Calculated properties

Compound, Space group, Case, Functional, Magnetization M [Bohr magnetons per atom], experimental value
KReBr6, "R-3, #148", -3% (0001) biaxial strain, AM05, 0.25, -
VW3Se7Te, P3m1, -, PBEsol+SOC, 0.07, -
NbCo2Ge, "Fm-3m, #225", -, DFT-r2SCAN, 0.75, -
Co2B, I4/mcm, -, DFT-r2SCAN, 0.88, "saturation moment per atom 0.507 μB (Al2Cu type, bulk magnetic measurements)"
Co2CuIn4, "C2/m, #12", in the Co2CuAl4 lattice, DFT-PBEsol, 0.17, -
D022 VPt3, "I4/mmm, #139", +2.4% (001) biaxial strain, optB88-vdW, 0.10, "unstrained VPt3 (I4/mmm): saturation moment per atom 0.025 μB (4.2 K, high-field magnetization to 150 kOe)"
Nb4CrCN4, "I4mm, #107", -, DFT-r2SCAN, 0.25, -
HNiOCl, "Cm, #8", "spin spiral, turn angle 120°", DFT-HSE06, 0.00, -